Compound & Space group & expt. & Functional & Remark & Result \\
\hline
KPbNbTcO$_6$ & P4/nmm & - & DFT-r2SCAN & - & maximum local moment m$_{max}$ 1.56 Bohr magnetons; spontaneous magnetization 0.00 T; energy gain of the FM state over the most stable alternative spin configuration -127 meV per magnetic atom \\
TcF$_6$ (technetium(VI) fluoride) & R$\bar{3}$m & - & r²SCAN+rVV10 & - & maximum local moment m$_{max}$ 0.52 Bohr magnetons; spontaneous magnetization 0.00 T; energy gain of the FM state over the most stable alternative spin configuration -1 meV per magnetic atom \\
Tl$_2$SnSe$_2$ & P$\bar{3}$m1 & - & r²SCAN+rVV10 & - & V/N 30 A^3/atom \\
Rb$_2$AgIrBr$_6$ & Fm$\bar{3}$m & - & HSEsol & - & calculated band gap 1.5 eV \\
KV$_4$C$_2$O$_3$ & P6$_3$/mmc & - & DFT-r2SCAN & - & calculated band gap 0.0 eV \\
ordered K$_{0.5}$Na$_{0.5}$MnO$_2$ & C2/m & - & r²SCAN+rVV10 & - & maximum local moment m$_{max}$ 3.22 Bohr magnetons; spontaneous magnetization 0.00 T; energy gain of the FM state over the most stable alternative spin configuration -71 meV per magnetic atom \\
K$_5$Ag$_3$F$_{12}$ & R$\bar{3}$ & - & DFT-r2SCAN & - & calculated direct gap E$_g$^dir 0.46 eV \\
Na$_4$Fe$_5$O$_{10}$ & C2/m & - & r²SCAN+U & - & calculated direct gap E$_g$^dir 0.53 eV \\
Ba$_4$TiP$_4$ & P$\bar{4}$3n & - & DFT-r2SCAN & without LO-TO splitting & highest-frequency Γ mode without LO–TO splitting 384 cm^-1 \\
Y$_3$UOs$_4$ & Im$\bar{3}$m & - & DFT-PBE & - & net magnetization 0.0 Bohr magnetons per atom \\
La$_3$Ni$_2$O$_7$ (LNO327) & I4/mmm & La3Ni2O7 (Cmcm): ordered moment = 0.66 μB (powder, for Ni, 4 K, muon spin rotation) & DFT-r2SCAN & - & maximum local moment m$_{max}$ 1.22 Bohr magnetons; spontaneous magnetization 0.00 T; absolute value of the spin polarization at E$_F$ 0.0 %; energy gain of the FM state over the most stable alternative spin configuration -31 meV per magnetic atom \\
BaAuSb & P6$_3$/mmc & - & DFT-HSE06 & - & calculated band gap 0.0 eV \\
AgF$_2$ (argentic fluoride) & P4$_1$2$_1$2 & AgF2 (Pbca): ordered moment = 0.7 μB (for Ag) & DFT-HSE06 & - & maximum local moment m$_{max}$ 0.60 Bohr magnetons; spontaneous magnetization 0.00 T \\
Rb2K2O(O2) & C2/m & - & G0W0 from HSE06 & - & lowest direct QP gap from one-shot GW starting from HSE06 4.36 eV; excess of the smallest direct quasiparticle bandgap over the fundamental one in one-shot GW from HSE06 0.27 eV \\
KCuMnS$_2$ & P4$_2$/mmc & - & DFT-r2SCAN & - & crystal density 3.61 g/cm^3; formation energy ΔE$_{cp}$ relative to the most competing phases -17 meV atom⁻¹; cohesion energy 3.81 eV atom⁻¹ \\
Nd$_2$Te$_3$ (dineodymium tritelluride) & Pnma & volume = 31.72 Å³/atom (153 K, diffraction) & HSEsol & - & V/N 32 A^3/atom \\
CrWO$_4$ & Immm & - & DFT-r2SCAN & - & crystal density 7.92 g/cm^3; cohesion energy 6.14 eV atom⁻¹ \\
K$_2$CoO$_2$ & P2$_1$2$_1$2$_1$ & - & DFT-r2SCAN & - & V/N 18 A^3/atom \\
Na$_2$FeO$_4$ (sodium ferrate(VI)) & Fd$\bar{3}$m & - & DFT-r2SCAN & - & crystal density 3.22 g/cm^3; formation energy ΔE$_{cp}$ relative to the most competing phases 51 meV atom⁻¹; cohesion energy 4.02 eV atom⁻¹ \\
Lu$_{12}$Co$_4$Ni$_3$ & Immm & - & the learned potential PET-OMATPES, at its own relaxed structure and not DFT's & - & MLIP-relaxed volume 20.89 A^3/atom; MLIP formation energy (MLIP-relaxed structures) -0.207 eV atom⁻¹; ML-potential decomposition energy (negative if stable, all structures relaxed with the same potential) 75 meV atom⁻¹ \\
NbMoTe & P4/nmm & - & r²SCAN+rVV10 & - & V/N 21 A^3/atom \\
Cu1 Fe2 Li1 S4 & Pc, #7 & - & DFT-r2SCAN & - & maximum local moment m$_{max}$ 3.40 Bohr magnetons; spontaneous magnetization 0.00 T; energy gain of the FM state over the most stable alternative spin configuration -471.6 meV per magnetic atom \\
RbNdZnTe$_3$ & Cmcm & - & DFT-PBE & - & V/N 37 A^3/atom \\
Na$_2$CoFe$_2$O$_5$ & P2$_1$ & - & DFT-r2SCAN & - & V/N 13 A^3/atom \\